DFT results

epsilon-hafnium(II) hydride (space group I4/mmm, No. 139) by PET-OMAD-S (machine-learned potential) -> volume 8.5 Å³ per atom; vs observed: volume 8.77 Å³/atom (diffraction)
Ca2 Cd1 Cl8 Sn1 (space group P4mm, No. 99) by PET-MAD-S 1.6+D3(BJ) (machine-learned potential) -> formation energy -1.84 eV per atom
rock-salt tantalum(IV) carbide by MACE-MPA-0 (machine-learned potential) -> volume 11.2 Å³ per atom; vs observed: volume 11.04 Å³/atom (diffraction)
La4Ti3O12 (space group R-3) by GGA-PBE -> formation energy -3.36 eV per atom
Al1 Mo1 Ti2 (space group Fm$\bar{3}$m, No. 225) by GGA-PBEsol -> volume 15.5 Å³ per atom
InPS2 (space group P-6m2) by HSE -> computed band gap 0.00 eV
GaAlN2 (space group P3m1) by HSE -> computed band gap 4.01 eV
zinc-blende tungsten mononitride by PET-OMat-S (machine-learned potential) -> volume 12.6 Å³ per atom; vs observed: WN (P-6m2): volume 10.23 Å³/atom (diffraction)
C15 CaPt2 (space group Fd-3m) by AM05 -> density of states within about 0.2 eV of the Fermi level 0.685 states/eV per atom
La1 Ni2 Sn2 (space group I4/mmm, No. 139) by GGA-PBE -> density of states within about 0.2 eV of the Fermi level 0.788 states/eV per atom
TaNbV4 (space group F-43m) by SevenNet-0 (machine-learned potential) -> longitudinal speed of sound in a polycrystal 5.571 km/s, transverse speed of sound in a polycrystal 2.327 km/s, elastic Debye temperature 316.7 K
dicalcium stannate (space group P2$_1$/c, No. 14) by RPBE (remark: doubtful: it includes the strain energy of another functional's geometry) -> formation energy -2.19 eV per atom
ordered SnS$_{1.5}$Se$_{0.5}$ (space group Cm, No. 8), Cm ordered phase, 42% dissimilar pairs by DFT-LDA -> volume 22.3 Å³ per atom
ordered GaSe$_{0.5}$S$_{0.5}$ (space group Pmn2$_1$, No. 31), pressure: 2 GPa by HSE06@PBE -> computed smallest direct gap 2.604 eV
Y2O2Te (space group I4/mmm) by PBE0 -> computed band gap 2.56 eV
InAlS3 (space group R-3) by GGA-PBEsol -> volume 19.4 Å³ per atom
IrPd3 (space group P-6m2), on the lattice of IrRh3 by RPBE -> density of states at the Fermi level 1.641 states/eV per atom
O3 Pd1 S1 Sc2 (space group P$\bar{6}$m2, No. 187), with the lattice vectors of Sc$_2$CuO$_3$S by GGA-PBE -> density of states within about 0.2 eV of the Fermi level 0.400 states/eV per atom
Cu1 Ga1 O8 W2 (space group P2, No. 3), -3% strain along the [100] axis, no transverse cell relaxation by GGA-PBE (remark: doubtful: the differences between the cells may be largely numerical noise or rounding) -> electron effective mass 1.60 electron masses
Co2 O5 Sr2 (space group P4/mmm, No. 123), in the ferromagnetic phase by GGA-PBEsol -> formation energy -2.08 eV per atom
Al4 C4 Ti1 (space group P$\bar{3}$m1, No. 164) by optB88-vdW -> density of states within about 0.4 eV of the Fermi level 0.145 states/eV per atom
Ga3 P2 Sb1 (space group P3m1, No. 156) by PBE+D3 -> volume 23.5 Å³ per atom
Cu1 Li3 O3 (space group P4$_2$/mnm, No. 136) by HSE -> computed smallest direct gap 2.895 eV
Ga1 In2 N3 (space group P3m1, No. 156) by HSE -> computed band gap 0.97 eV
Al1 Bi1 O3 (space group R3m, No. 160), +1.5% (0001) biaxial strain, out-of-plane dimension fixed by PET-OMat-S (machine-learned potential) -> energy relative to the unstrained cell 5.496 meV/atom, mean in-plane stress, positive in tension 4.913 GPa
ordered Sn$_{0.5}$Si$_{0.5}$O$_2$ (space group Cmmm, No. 65) by GGA-PBE -> electron effective mass 0.25 electron masses
β-tridymite silicon(IV) oxide, ε_[0001] = +0.8%, uniaxial by GGA-PBEsol -> lattice constant a 5.248 Å, lattice constant c 8.651 Å, density 1.934 g/cm³, mean distance to the nearest neighbour 1.612 Å, shortest distance from O to its first shell of neighbours 1.611 Å, longest distance from O to its first shell of neighbours 1.616 Å; vs observed: unstrained SiO2 (high tridymite, P63/mmc): density 2.2 g/cm³ (high-temperature form); unstrained SiO2 (α-tridymite, P63/mmc): a = 5.01, c = 8.18 Å (hexagonal cell)
As2 Au2 In1 P1 (space group P3m1, No. 156) by PET-OMat-S (machine-learned potential) (remark: without LO-TO splitting) -> highest zone-center phonon 267 cm⁻¹
NbAg (space group P4/nmm), +1% biaxial strain in the (001) plane by GGA-PBEsol -> density of states within about 0.2 eV of the Fermi level 0.790 states/eV per atom, mean Fermi velocity 3.893 10⁵ m/s, energy relative to the unstrained cell 2.632 meV/atom, mean in-plane stress, positive in tension 2.365 GPa
elemental antimony (space group Pm$\bar{3}$m, No. 221) by SevenNet-0 (machine-learned potential) -> longitudinal speed of sound in a polycrystal 3.387 km/s, transverse speed of sound in a polycrystal 1.882 km/s, elastic Debye temperature 200.9 K; vs observed: Sb (R-3m): transverse speed of sound 1800 m/s, or 1.8 km/s (295 K); Sb (rhombohedral): Debye temperature 210 K (calorimetric, from specific heat between θ/2 and θ); Sb (rhombohedral, R-3m): longitudinal speed of sound 3140 m/s (293 K)
In1 Mn1 P2 Rb2 (space group Cmce, No. 64) by GGA-PBE -> lattice constant a 12.16 Å, lattice constant b 22.83 Å, lattice constant c 5.973 Å
δ-Pd$_2$Al$_3$ by GGA-PBEsol -> density of states within about 0.2 eV of the Fermi level 0.230 states/eV per atom